Computed values

Within r²SCAN+rVV10, O2S6SiSn6 [Imm2] is found to have an atomic volume of 24.7 Å³ per atom.
Within r²SCAN+rVV10, LaTiNi2Zn [I-4m2] is found to have an atomic volume of 17.1 Å³ per atom.
AlO4V [F-43m] (at p = 1.5 GPa) was studied in MACE-MPA-0 (machine-learned potential), where its atomic volume equals 21.5 Å³ per atom.
TiWIrAl3 [Amm2] was studied in GAM, where its atomic volume equals 14.8 Å³ per atom.
In experiments on BaNb2O6 (P21/c), the volume is 13.86 Å³/atom (diffraction). Within HISS, BaNb2O6 [Pbam] is found to have an atomic volume of 13.6 Å³ per atom.
Within hybrid DFT (HSE06), Au2Zn [Cmc2_1] is found to have an atomic volume of 17.0 Å³ per atom.
Within DFT-PBEsol, Zr5Te [C2/m] is found to have an atomic volume of 21.9 Å³ per atom.
Experimentally, IrTa (Pmma) has a volume of 15.47 Å³/atom (diffraction). Within DFT-PBEsol, L10 IrTa is found to have an atomic volume of 15.6 Å³ per atom.
When CuSe2 (Pnnm) is measured, the volume is 19.43 Å³/atom (diffraction). CuSe2 [P6_3/mmc] was studied in BLYP, where its atomic volume equals 23.1 Å³ per atom.
Within DFT (LDA), HgInSbSe [R3m] is found to have an atomic volume of 30.7 Å³ per atom.
As measured, MgGa (I41/a) has a volume of 19.16 Å³/atom (diffraction). Within MS-PBEl, MgGa [Pm-3m] is found to have an atomic volume of 19.0 Å³ per atom.
In3Al2P3Sb2 [R3m] was studied in DFT (LDA), where its atomic volume equals 26.2 Å³ per atom.